Calculated properties

formula; symmetry; case; method; remark; result; lab value
Mo3N4Ta; R-3m, #166; pressurized to 3 GPa; GGA-PBE; -; electronic DOS in a window of about ±0.2 eV centered on the Fermi energy 0.656 states/eV per atom; -
SeTe3VW; P3m1, #156; at the lattice parameters of WMoSeTe3; LDA; doubtful; "electronic DOS in a window of about ±0.2 eV centered on the Fermi energy 0.413 states/eV per atom; DOS spin polarization near EF -24.71 %"; -
GaSbSeTe2; R3m, #160; -; r²SCAN+D4; -; electronic DOS in a window of about ±0.2 eV centered on the Fermi energy 0.094 states/eV per atom; -
Bi2Cu2InPd2Sn; P3m1, #156; strained +3.38% in shear between [1-100] and [0001]; LDA; -; "electronic DOS in a window of about ±0.2 eV centered on the Fermi energy 0.347 states/eV per atom; strain energy 3.877 meV atom⁻¹; shear stress component 1.842 GPa"; -
CaMnBi2; P4/nmm; -; GGA-PBE; -; "electronic DOS in a window of about ±0.2 eV centered on the Fermi energy 0.306 states/eV per atom; max. atomic spin moment ms 3.749 μB"; ordered moment 3.73 μB (for Mn, 10 K, neutron powder diffraction)
CrGe3Y; P6_3/mmc, #194; -; WC; -; "electronic DOS in a window of about ±0.2 eV centered on the Fermi energy 0.354 states/eV per atom; DOS spin polarization near EF -49.35 %; max. atomic spin moment ms 1.385 μB"; -
ordered FeNi2Ge0.5Si0.5; P4/mmm, #123; under biaxial strain of +2% in the (001) plane; LDA; -; "electronic DOS in a window of about ±0.2 eV centered on the Fermi energy 1.275 states/eV per atom; DOS spin polarization near EF -58.37 %; max. atomic spin moment ms 2.187 μB; strain energy 4.888 meV atom⁻¹; average in-plane stress (tensile positive) 2.755 GPa"; -
AgBSi; P6_3/mmc, #194; -; LDA; -; electronic DOS in a window of about ±0.2 eV centered on the Fermi energy 0.143 states/eV per atom; -
Ge3MoSi3W2; Cm, #8; +1.5% (001) biaxial strain, out-of-plane dimension fixed; GGA-PBE; -; "electronic DOS in a window of about ±0.2 eV centered on the Fermi energy 0.166 states/eV per atom; strain energy 9.149 meV atom⁻¹; average in-plane stress (tensile positive) 6.638 GPa"; -
double perovskite Ba2CoMoO6; -; -; LDA; -; "electronic DOS in a window of about ±0.2 eV centered on the Fermi energy 0.445 states/eV per atom; DOS spin polarization near EF -99.50 %; max. atomic spin moment ms 2.554 μB"; ordered moment 2 μB (for Co, 4 K, neutron diffraction)
ReSSe; P6_3mc, #186; at the lattice parameters of WSSe; optB88-vdW; -; electronic DOS in a window of about ±0.2 eV centered on the Fermi energy 1.041 states/eV per atom; -
bismuth arsenide (BiAs); R3m, #160; at the lattice parameters of SbAs; r²SCAN; -; electronic DOS in a window of about ±0.2 eV centered on the Fermi energy 0.046 states/eV per atom; -
LaPt5; P6/mmm, #191; strained +1.8% in shear between [1-100] and [11-20]; r²SCAN; doubtful; electronic DOS in a window of about ±0.2 eV centered on the Fermi energy 0.691 states/eV per atom; -
CuTi; R-3m, #166; -; LDA; -; electronic DOS in a window of about ±0.2 eV centered on the Fermi energy 1.011 states/eV per atom; -
GaAlSb2; Cm; -1% biaxial strain in the (001) plane; AM05; -; "electronic DOS in a window of about ±0.2 eV centered on the Fermi energy 0.386 states/eV per atom; strain energy 1.649 meV atom⁻¹; average in-plane stress (tensile positive) -1.210 GPa"; -
CsCl-type nickel monoaluminide; -; [111] axis strained uniaxially by +1%; GGA-PBE; -; "electronic DOS in a window of about ±0.2 eV centered on the Fermi energy 0.425 states/eV per atom; Fermi-surface average of vF 6.931 10⁵ m/s; strain energy 1.048 meV atom⁻¹; longitudinal stress in uniaxial tension (+) or compression (−) 2.810 GPa"; -